Simulation summary

According to PBE, YInN2 in P4/nmm (remark: doubtful) has a mean electronic dielectric constant ε∞ of 10.18 and a zero-frequency electronic refractive index (directional average) of 3.191.

At the LDA level, B3N2As in P-6m2 shows an enthalpy of formation of 0.4 eV per atom.

At the BLYP+D3(BJ) level, Ca2Si in Fm-3m shows a Poisson's ratio (Voigt–Reuss–Hill average) of 0.245, an isotropic aggregate VP of 6.077 km s⁻¹, a polycrystalline transverse sound velocity of 3.533 km s⁻¹ and a Debye temperature ΘD from the average sound velocity of 380.8 K.

At the PBEsol level, CoPt2Si6 in I4/mmm (+2.25% shear strain between [100] and [001]) shows a mean NN distance of 2.392 angstrom, a smallest first-neighbour distance of cobalt of 2.327 angstrom and a longest Co bond length in the first coordination shell of 2.339 angstrom.

According to PBE, a sheet of ordered TiS0.5Se1.5 has a density of states N(E) averaged over approximately EF ± 0.2 eV of 0.236 states/eV per atom.

According to PBEsol, Ba2PbWO6 in I4/m has an enthalpy of formation of -2.4 eV per atom.

According to PBEsol, LiNiAl2 in Fm-3m has a density of states N(E) averaged over approximately EF ± 0.2 eV of 0.247 states/eV per atom and a mean magnitude of the group velocity on the Fermi surface of 9.309 10⁵ m/s.

According to PET-OMat-S+D3(BJ) (machine-learned potential), sinoite (disilicon dinitride oxide) has a G_Hill of 89.80 GPa and a Young's modulus E in the Hill approximation of 207.1 GPa. Measurements on Si2N2O (Cmc21) find a shear modulus of 92 GPa (ceramic, hot-pressed) and a Young's modulus of 216.5 GPa (polycrystal, 100% dense, ultrasonic pulse-echo overlap and resonance).

According to r2SCAN, WMoIrPt in Pmm2 (+1% uniaxial strain along [001]) has an average volume per atom of 15 A^3/atom.

According to PBEsol, InY2AlN4 in P-4m2 has a single-crystal elastic constant C33 of 113.5 GPa, a single-crystal elastic constant C44 of 44.49 GPa, a Poisson's ratio (Voigt–Reuss–Hill average) of 0.345, an isotropic aggregate VP of 5.889 km s⁻¹, a polycrystalline transverse sound velocity of 2.868 km s⁻¹ and a Debye temperature ΘD from the average sound velocity of 392.0 K.

According to PBE, In4Al3P7 in R3m has a mh* (harmonic average over directions) of 0.234 m_0.

At the PBE level, TaWCrC in P-6m2 (remark: doubtful: it includes the strain energy of another functional's geometry) shows a total energy with respect to the P-3m1 configuration with 0% unlike-atom pairs of -1.244 meV atom⁻¹.

According to PBE, HfZr7N8 in I4/mmm (+2% uniaxial strain along [100]) has a c-axis length of 18.30 angstrom, a crystal density of 7.880 g/cm^3, a mean NN distance of 2.279 angstrom, a smallest first-neighbour distance of zirconium of 2.281 angstrom, a longest Zr bond length in the first coordination shell of 2.339 angstrom and an average transverse strain of -0.291 %.

According to MACE-MPA-0 (machine-learned potential), SnSi2CGe2 in Imm2 (+2% biaxial strain in the (001) plane, other dimensions held) (remark: doubtful: it relaxed to a cell whose proportions differ from the given one's by over 8%) has a strain energy of 7.093 meV atom⁻¹ and an average in-plane stress (tensile positive) of 2.770 GPa.

According to MS2, AlB3P4 in P-43m (+1.5% uniaxial strain along [111]) has a computed energy gap of 1.3 eV.

At the PBE level, CdHg5S6 in Pm (-0.75% biaxial strain in the (001) plane) shows a cell parameter a of 7.266 angstrom, a lattice parameter b of 4.201 angstrom, a c-axis length of 10.42 angstrom, a crystal density of 6.826 g/cm^3, a mean NN distance of 2.578 angstrom and a smallest first-neighbour distance of mercury of 2.583 angstrom.

At the PBE level, ordered Sn0.25Ge0.75 in C2/m shows a density of states N(E) averaged over approximately EF ± 0.4 eV of 0.076 states/eV per atom and an energy relative to the P-4m2 ordering of -4.185 meV atom⁻¹.

According to PBE, Os3NiSb3As5 in Pm (-3% biaxial strain in the (001) plane, other dimensions held) has a mean NN distance of 2.471 angstrom, a smallest first-neighbour distance of arsenic of 2.384 angstrom and a longest As bond length in the first coordination shell of 2.625 angstrom.

At the LDA level, hexagonal FeNiGe shows a computed energy gap of 0.0 eV.

According to EDIP (force field), 3C-SiC in F-43m (-2% biaxial strain in the (001) plane) has a strain energy of 11.95 meV atom⁻¹ and an average in-plane stress (tensile positive) of -9.508 GPa.

At the PET-MAD-S 1.6 (machine-learned potential) level, ordered NaBr0.25Cl0.75 in Pm-3m (+1.5% biaxial strain in the (001) plane) shows a strain energy of 1.937 meV atom⁻¹ and an average in-plane stress (tensile positive) of 0.849 GPa.

According to HSEsol, ScGaP2O8 in P-4 (-1% biaxial strain in the (001) plane) has a computed lowest direct bandgap of 6.833 eV.

At the PET-OMat-S (machine-learned potential) level, ZrSiGe2 in R3m shows an average volume per atom of 25 A^3/atom.

At the r2SCAN level, Sr2Mn2O5 in Pbam (spins alternating (100) planes) shows a highest spin moment of any atom of 3.441 Bohr magnetons. Experiment gives Sr2Mn2O5 (Pbam) an ordered moment of 3.44 μB (for Mn, at 20 K, by neutron diffraction, on a powder).